defect chalcopyrite HgGa$_{2}$S$_{4}$ by DFT-PBEsol => E$_{form}$ -0.6 eV/atom
B11 TiAu by DFT-HSE06 (remark: doubtful: it includes the strain energy of another functional's geometry) => E$_{form}$ -0.4 eV/atom
TaMoIr$_{4}$Co$_{2}$ (#6), 1/1 superlattice by BEEF-vdW => density of electronic states g(E) within roughly 0.4 eV on either side of the Fermi level 0.718 states/eV per atom
TiVB$_{2}$ (#38), 1/1 superlattice by PET-OMAD-S (machine-learned potential) => volume 10 Å³/atom
Cd2HfAlPd4 (P4/nmm), 2 + 2 superlattice by DFT-r2SCAN => volume 16 Å³/atom
Ba$_{4}$Cu$_{3}$Ag$_{3}$ (#11), 2/2 superlattice by DFT-PBEsol => density of electronic states g(E) within roughly 0.4 eV on either side of the Fermi level 0.518 states/eV per atom
Ti3Ag3Pt2 (R-3m), 1 + 1 superlattice by PET-MAD-S 1.6 (machine-learned potential) => bulk modulus K 143 GPa
Mn$_{2}$Fe$_{4}$SnSi (#129), 2/2 superlattice by DFT-PBEsol => magnetic moment per atom 0.8 μB/atom
K6OSeS (P-3m1), 2 + 2 superlattice by DFT-r2SCAN => median photon energy of the optical transitions 6.311 eV
Al6BiSbTe4 (P4/mmm), 1 + 1 superlattice by DFT-r2SCAN => volume 25 Å³/atom
Cd$_{2}$ZnHgS$_{4}$ (#7), 2/2 superlattice by PET-OMat-S (machine-learned potential) => E$_{form}$ -0.5 eV/atom
TiAu$_{2}$ (#191) by SCAN+rVV10 => volume 16 Å³/atom [experiment: TiAu2 (I4/mmm): volume 16.74 Å³/atom (diffraction)]
Sr$_{2}$CuO$_{3}$ (#71) by DFT-PBEsol => density of electronic states g(E) within roughly 0.4 eV on either side of the Fermi level 0.123 states/eV per atom
YLuTa$_{2}$N$_{4}$ (#164), 1/1 superlattice by DFT-HSE06 (remark: doubtful: it includes the strain energy of another functional's geometry) => E$_{form}$ -1.6 eV/atom
Zr6PtPd (Pm-3) by DFT-HSE06 => calculated band-gap energy 0.0 eV
Zr$_{6}$MnInBi (#174) by DFT-r2SCAN => calculated band-gap energy 0.0 eV